Calculated properties

Formula; Symmetry; Case; Method; Remark; Result; lab value
hexagonal CeCuSn; P6₃/mmc, #194; -; PBEsol; -; "density 8.011 g/cm³; mean distance to the nearest neighbour 2.811 Å; lattice constant a 4.515 Å; lattice constant c 7.571 Å; mean distance from Ce to its 12 nearest neighbours 3.221 Å"; a = 4.57, c = 7.903 Å (CaIn2 type)
B2S2Te; -; sheet; PBE+D3(BJ); -; "lattice constant a 3.103 Å; mean distance to the nearest neighbour 2.050 Å; height between the outermost atoms 6.473 Å"; -
L10 PtFe; -; -; SevenNet-0 (machine-learned potential); -; formation energy -0.23 eV per atom; formation enthalpy -45.9 kJ/mol, or -0.238 eV per atom (give or take 0.02)
trigonal CoPdNi; P3m1, #156; -; r2SCAN; -; "density of states within about 0.4 eV of the Fermi level 1.003 states/eV per atom; spin polarisation near the Fermi level -70.20 %; largest spin moment on one atom 2.089 μB"; -
orthorhombic AuAgInSn; Pmm2, #25; 1/1 superlattice; MACE-MPA-0 (machine-learned potential); doubtful: it relaxed to a cell whose proportions differ from the given one's by over 8%; "shear modulus (Hill average) 10.01 GPa; Young's modulus (Hill average) 27.97 GPa; highest zone-centre vibration of the computed cell 160.5 cm⁻¹"; -
tetragonal Ta₄MoWCo₂; P4/nmm, #129; 2/2 superlattice; EAM (force field); -; volume 15.9 Å³ per atom; -
tetragonal MoWGe₂Si₂; P4mm, #99; 2/2 superlattice; PBE; -; density of states within about 0.4 eV of the Fermi level 0.189 states/eV per atom; -
hexagonal TiAu; P6̄m2, #187; 3/3 superlattice; LDA; -; density of states within about 0.4 eV of the Fermi level 0.893 states/eV per atom; -